First-principles data

NbSiC2 in P3m1, #156 | PET-OMat-S (machine-learned potential) | volume: 12 Å³ per atom
La2GaAlO6 in P4/mmm, at 5 GPa | PBEsol | volume: 11 Å³ per atom
titanium tantalum oxide TiTaO4 in P-421m, #113 | PBEsol | volume: 11 Å³ per atom
cobalt fluoride CoF3 in R-3c, #167 | PBEsol (remark: doubtful) | volume: 11 Å³ per atom [experiment: volume = 12.09 Å³/atom (diffraction)]
cobalt palladium nickel silicide CoPdNiSi6 in Imm2, #44, ε_[010] = -1.6%, uniaxial | r2SCAN | volume: 14 Å³ per atom
zirconium titanium niobium nitride ZrTi3Nb2N6 in P4/mmm, #123 | PET-OMat-S (machine-learned potential) | volume: 11 Å³ per atom
CsAlSeTe in Fmmm, #69 | PET-MAD-S 1.6 (machine-learned potential) | volume: 35 Å³ per atom
hafnium tantalum carbide HfTa4C5 in R-3m, #166 | PET-OMat-S (machine-learned potential) | volume: 11 Å³ per atom
marcasite FeS2 in Pnnm, #58, ε_[001] = -0.8%, uniaxial | PET-MAD-S 1.6+D3(BJ) (machine-learned potential) | volume: 13 Å³ per atom [experiment: unstrained FeS2 (Pnnm): volume = 13.61 Å³/atom (diffraction)]
zinc oxide ZnO in P42/mnm, #136 | PBE+D3(BJ) | volume: 13 Å³ per atom [experiment: ZnO (P63mc): volume = 11.90 Å³/atom (293 K, diffraction)]
Mo in Im-3m, #229 | PBE | volume: 16 Å³ per atom [experiment: volume = 15.59 Å³/atom (diffraction)]
hafnium tungsten titanium oxide HfWTi2O8 in Cm, #8 | LDA | volume: 12 Å³ per atom
V5Mn5Si6 in P31m | MACE-MPA-0 (machine-learned potential) (remark: not the ground state) | volume: 12 Å³ per atom
zirconium platinum germanide ZrPtGe in F-43m, #216 | PW91 | volume: 20 Å³ per atom [experiment: ZrPtGe (Pnma): volume = 16.91 Å³/atom (295 K, diffraction)]
TaSbO5 in I4mm | PBEsol | volume: 19 Å³ per atom
yttrium indium nitride YInN2 in P4/mmm, #123 | PBE | volume: 14 Å³ per atom
strontium niobium hafnium oxide Sr2NbHfO6 in P4/mmm, #123, under an applied pressure of 8 GPa | MACE-MPA-0 (machine-learned potential) | volume: 13 Å³ per atom
Ru2Cu intermetallic in P4/mmm, #123 | revPBE | volume: 16 Å³ per atom
lead cadmium selenide PbCdSe2 in Pmn21, #31 | PET-MAD-S 1.6 (machine-learned potential) | volume: 27 Å³ per atom
ScB7N8 in Amm2, #38 | rev-vdW-DF2 | volume: 9 Å³ per atom
hafnium zirconium titanium oxide HfZrTi2O8 in Pmm2, #25 | PBEsol | volume: 10 Å³ per atom
tetradymite-type Sb2SeTe2, +2% (0001) biaxial strain | LDA | volume: 29 Å³ per atom [experiment: unstrained Sb2SeTe2 (R-3m): volume = 30.32 Å³/atom (302 K, diffraction)]
HfTi4Se10 in P-3m1, -0.75% biaxial strain in the (0001) plane | PBE+D3(BJ) | volume: 21 Å³ per atom
PdAu intermetallic in Pm-3m, #221 | WC | volume: 16 Å³ per atom